First-principles data

When GaInCdGeN4 in I-4, No. 82 (under uniaxial strain of -2% in the [100] direction) is calculated with DFT-HSE06, the V/N is 13.1 A^3/atom.

When SnPbIn2Rb2 in P4mm, No. 99 is calculated with DFT-r2SCAN, the V/N is 36.8 A^3/atom.

When IrNa2F6 in P-31m, No. 162 (at 15 gigapascals) is calculated with DFT (LDA) (remark: doubtful: it relaxed to a cell whose proportions differ from the given one's by over 8%), the V/N is 10.2 A^3/atom.

We ran DFT-PBEsol on Al7Cu2Ni3Co2 in Amm2, No. 38 ((010) in-plane biaxial strain of -1%) and found that its V/N is 11.7 A^3/atom.

When Pb4ZnSe3Te2 in R-3m is calculated with DFT-PBEsol, the V/N is 28.0 A^3/atom.

As measured, C12H12O4 (C2/m) has a volume of 9.20 Å³/atom (293 K, diffraction). We ran HSE06+D3(BJ) on C12H12O4 in C2/m, No. 12 and found that its V/N is 8.9 A^3/atom.

When ilmenite SnCdO3 (under uniaxial strain of -1% in the [11-20] direction) is calculated with DFT-r2SCAN, the V/N is 13.0 A^3/atom.

In the lab, unstrained CdO (Fm-3m) shows a volume of 12.94 Å³/atom (diffraction). When CdO in Fm-3m, No. 225 ((001) in-plane biaxial strain of +1.6%) is calculated with PET-OMat-S (machine-learned potential), the V/N is 13.9 A^3/atom.

When Al2Sc2YN5 in C2/m, No. 12 ((001) in-plane biaxial strain of -0.5%) is calculated with DFT-PBEsol, the V/N is 10.7 A^3/atom.

When Fe3MnN4 in Pc, No. 7 is calculated with DFT-r2SCAN, the V/N is 9.4 A^3/atom.

We ran DFT-PBEsol on Cr4Mo3 in C2/m (+2.25% biaxial strain in the (001) plane) and found that its V/N is 13.4 A^3/atom.

We ran PET-OMAD-S (machine-learned potential) on Hg3Pt3Sc2Zr in Amm2, No. 38 and found that its V/N is 18.6 A^3/atom.

When EuRh2 (Fd-3m) is measured, the volume is 17.73 Å³/atom (diffraction). We ran MACE-MPA-0 (machine-learned potential) on EuRh2 in Fd-3m and found that its V/N is 18.7 A^3/atom.

We ran DFT-PBEsol on Zn2NiIr2FeTa2 in P-4m2, No. 115 and found that its V/N is 13.8 A^3/atom.

In the lab, AlBaGeH (P3m1) shows a volume of 21.32 Å³/atom (300 K, diffraction). We ran PET-OMAD-S (machine-learned potential) on AlBaGeH in P3m1, No. 156 and found that its V/N is 20.8 A^3/atom.

When VCrFe in P4/nmm is calculated with DFT-PBEsol, the V/N is 11.5 A^3/atom.